Simulation summary

## TlInF6 (R-3)
HSE results
computed direct band gap: 4.557 eV
Hill-averaged shear modulus GH: 17.17 GPa
Hill-averaged Young's modulus: 36.58 GPa
elastic constant C11: 32.87 GPa
elastic constant C12: -10.01 GPa
elastic constant C13: 14.65 GPa

## SrTl2MoWO8 (R3m)
r²SCAN50 results
computed direct band gap: 7.542 eV

## mercuric iodide (R-3m)
HSE06+D3(BJ) results
computed direct band gap: 2.135 eV
experiment: HgI2 (P42/nmc): band gap 2.13 eV

## Y3InS6 (Cmc21)
HSE results
computed direct band gap: 3.254 eV